First-principles data

Within WC, a (110) film of Fe4PtNi (about 8 Å thick (on the ordered crystal's own axes)) is found to have a net spin moment of 2.02 μB/atom.

Within HSE06, Fe3Ir8(100) surface (space group C2/m) (8.1 Å film) is found to have a net spin moment of 1.11 μB/atom.

Mn2SnF6(11-20) surface (space group P-31m) (5.5 Å film) was studied in HSE06, where its net spin moment equals 1.11 μB/atom.

A (11-20)-cut slab of Fe6Co (about 10 Å thick ({321} on the underlying cubic axes), with Al for the outermost Fe) was studied in r²SCAN, where its net spin moment equals 2.13 μB/atom.

Within LDA, NaReF6 (space group Fm-3m) is found to have a net spin moment of 0.25 μB/atom.

Within HISS, HCoO2(11-20) surface (space group R-3m) (11.4 Å film) is found to have a net spin moment of 0.25 μB/atom.

Nb2VSe4(010) surface (space group C2/m) (5.2 Å film) was studied in PBEsol (remark: not the ground state), where its net spin moment equals 0.10 μB/atom.

A (110)-cut slab of MnCoPtGa (about 8 Å thick) was studied in LDA, where its net spin moment equals 1.14 μB/atom.

Within r²SCAN, MnRhCoGa (space group F-43m) is found to have a net spin moment of 1.15 μB/atom. When MnRhCoGa (alloy, Fm-3m) is measured, the saturation moment per atom is 0.8475 μB (5 K, SQUID magnetometry).

Within PBEsol, CsNiI3(10-10) surface (space group P63/mmc) (13.7 Å film) (remark: not the ground state) is found to have a net spin moment of 0.40 μB/atom.

Al2VO5 (space group Cmcm) was studied in vdW-DF-cx, where its net spin moment equals 0.12 μB/atom.

Rh3Co7(110) surface (space group Amm2) (5.8 Å film) was studied in HSE06, where its net spin moment equals 1.69 μB/atom.

Within HSE06, CaMnFeSi2(100) surface (space group I-4m2) (5.8 Å film) is found to have a net spin moment of 1.17 μB/atom.

V4CuTe8(001) surface (space group F-43m) (10.7 Å film) was studied in PBEsol, where its net spin moment equals 0.44 μB/atom.

CoPdNi2(11-20) surface (space group P-6m2) (3.8 Å film) was studied in HSE06, where its net spin moment equals 1.10 μB/atom.

Within HSE06, FrK2CrO4(100) surface (space group I-42m) (9.6 Å film) is found to have a net spin moment of 0.12 μB/atom.

Fe2Pd8Sb (space group C2/m) was studied in PBEsol, where its net spin moment equals 0.70 μB/atom.

A (100) film of Sc4FeCo3 (about 9 Å thick ({110} on the underlying cubic axes), with Ru for the outermost Co) was studied in PBEsol, where its net spin moment equals 0.25 μB/atom.

A (110)-cut slab of V2MoMn (about 8 Å thick, with Fe for the outermost Mn) was studied in r²SCAN (remark: doubtful), where its net spin moment equals 0.32 μB/atom.

Within PBEsol, Mn3Co(110) surface (space group Fm-3m) (7.9 Å film) (remark: doubtful) is found to have a net spin moment of 1.19 μB/atom.

Within HSE06, Fe3Ni2(001) surface (space group Pmna) (11.3 Å film) is found to have a net spin moment of 2.11 μB/atom.

Within r²SCAN, NiPt (space group P3m1) is found to have a net spin moment of 0.58 μB/atom. When Ni0.5Pt0.5 (alloy, Fm-3m) is measured, the saturation moment per atom is 0.22 μB (average moment per atom).

Within r²SCAN, Ca2Co3O8 (space group C2/m) is found to have a net spin moment of 0.23 μB/atom.

Within LDA, Fe2Co3(10-11) surface (space group R-3m) (8.5 Å film) (remark: not the ground state) is found to have a net spin moment of 1.99 μB/atom.